Computed values

Formula	Symmetry	Theory	Cell volume per atom [Å^3/atom]	measured
Y4PdAg2Ga	R-3m	r²SCAN	22.9	-
Sr3Cu2Cd2Sb4	P-3m1	r²SCAN+rVV10	27.6	-
CaHf8S16	P-3m1	r²SCAN+rVV10	22.8	-
V6CrFe5	Immm	r²SCAN	12.8	-
Ca8Bi5S	I-4	r²SCAN+rVV10	30.3	-
C10H8N4O6V	P21	r²SCAN+rVV10	10.3	-
BaSr2IrO6	P21/c	r²SCAN	15.6	-
Pr4Pd10In21	C2/m	r²SCAN	21.5	volume = 20.92 Å³/atom (diffraction)
SrRh2SnP	P4/nmm	r²SCAN	19.0	-
Cu6NiGeS8	F-43m	r²SCAN	17.5	-
Fr4KCl5	Immm	r²SCAN+rVV10	41.2	-
Fr2RbScCl6	Fm-3m	r²SCAN+rVV10	33.8	-
MgNi15Al4	P4/mmm	r²SCAN	11.1	-
CaLa5Y4	P4/mmm	r²SCAN	37.1	-
SrAg2InAl	Imm2	r²SCAN	23.9	-
Mg3Pt	P63cm	r²SCAN	18.8	Mg3Pt (P63/mmc): volume = 18.87 Å³/atom (diffraction)